DFT results

crystal & space group & case & method & result & experimental value \\
\hline
chalcopyrite MgSiAs$_{2}$ & - & +5.4% [001]/[100] shear strain & SCAN & E$_{strained}$ − E$_{unstrained}$ 10.16 meV/atom; shear stress 2.596 GPa & - \\
Mo$_{3}$Pt & No. 10 & - & BEEF-vdW & mean atomic volume 15.9 Å³/atom & Mo3Pt (Pm-3n): volume = 15.50 Å³/atom (diffraction) \\